Computed values

PET-MAD-S 1.6 (machine-learned potential) predicts that a neutral boron-site vacancy in orthorhombic WB4 [Immm] (biaxially strained by +1.5% in the (001) plane, supercell of 40 atoms, tungsten-rich) has an E_f of 1.86 eV. PBE+D3 predicts that tetragonal LiAlO2 [P4/mmm] has a V/N of 7.6 Å³ per atom. In the lab, LiAlO2 (P41212) shows a volume of 10.52 Å³/atom (diffraction).